Simulation summary

With r²SCAN+U, we obtain for Li4Cr3O8 in C2 a computed bandgap energy of 0.2 eV.
Calculations on Na2AuBi in Cmcm with HSE06 hybrid DFT yield a computed bandgap energy of 0.7 eV.
Calculations on lutetium orthoaluminate in P63/mmc with r2SCAN meta-GGA yield a net magnetic moment μ of 0.0 μB/atom.
With HSE06 hybrid DFT, we obtain for CdSb2O6 in P-31m a computed minimum direct band gap of 3.87 eV.
In the lab, KCrF3 (C2/m) shows an ordered moment of 3.34 μB (for Cr, at 10 K, by neutron diffraction, on a polycrystal). With r²SCAN+rVV10, we obtain for potassium trifluorochromate(II) in Pnma a maximum atomic magnetic moment μ_max of 3.08 μ_B, a magnetization of 0.00 T and an energy by which FM order is favored over the best competing order of -4 meV per magnetic atom.
With r²SCAN+U, we obtain for flinkite (Mn3(AsO4)(OH)4) a maximum atomic magnetic moment μ_max of 4.24 μ_B, a magnetization of 0.00 T and an energy by which FM order is favored over the best competing order of -8 meV per magnetic atom.
With r²SCAN+U, we obtain for CuUO4 in P21/c an average volume per atom of 13 Å³ per atom.
Calculations on Ca6YIr2 in C2/c with DFT (PBE) yield an average volume per atom of 31 Å³ per atom.
With r2SCAN meta-GGA, we obtain for TaCoNi in Imma a formation energy per atom of -0.2 eV per atom.
With r2SCAN meta-GGA, we obtain for LiCa2ReH6 in Fm-3m a shear modulus G of 56.7 GPa and an E-modulus of 135 GPa.
With r²SCAN+rVV10, we obtain for monoclinic GeP in C2/m a net magnetic moment μ of 0.0 μB/atom.
With r2SCAN meta-GGA, we obtain for TlCrSe2 in P-3m1 (remark: the magnetic order is undecided) a net magnetic moment μ of 0.0 μB/atom.
Calculations on ordered Zr0.5Ti0.5In in P4/mmm with r2SCAN meta-GGA yield an incompressibility of 96 GPa.
With r2SCAN meta-GGA, we obtain for Ruddlesden–Popper KLaTiO4 a net magnetic moment μ of 0.0 μB/atom.
With HSE06 hybrid DFT, we obtain for AuSnAs in C2 a computed bandgap energy of 0.3 eV.
Calculations on Ca2MnO3 in C2/m with r²SCAN+U yield a Debye sound velocity of 4.74 km/s, a highest acoustic velocity v_max over all propagation directions of 7.69 km/s, a minimum sound velocity over all directions of 3.94 km/s, a polycrystalline acoustic impedance of 29.8 MRayl and a Cahill–Watson–Pohl κL,min at T = 300 K of 1.29 W/m·K.
Calculations on LiTlCoS2 in I-4m2 with r2SCAN meta-GGA yield a formation energy per atom of -0.7 eV per atom.
Experiment gives LaIn3 (AuCu3 type, Pm-3m) a formation enthalpy of -209 kJ/mol (298 K, calorimetry). Calculations on LaIn3 in P63/mmc with DFT (PBE) yield a formation energy per atom of -0.5 eV per atom.
Calculations on Os3Sb2As4 in P21 with HSE06 hybrid DFT yield a computed bandgap energy of 1.1 eV.
Calculations on Sc3NiCuSi in C2 with r2SCAN meta-GGA yield an average volume per atom of 18 Å³ per atom.
Calculations on CeWO3N in Cc with r²SCAN+rVV10 yield an average volume per atom of 14 Å³ per atom.
Calculations on KSrP in F-43m with HSE06 hybrid DFT yield a computed minimum direct band gap of 2.24 eV.
With r2SCAN meta-GGA, we obtain for Na2H(BH4) in Pmc21 a net magnetic moment μ of 0.0 μB/atom.
With r²SCAN+U, we obtain for K3NaFe2O8 in P-3m1 a maximum atomic magnetic moment μ_max of 1.41 μ_B, a magnetization of 0.00 T and an energy by which FM order is favored over the best competing order of -2 meV per magnetic atom.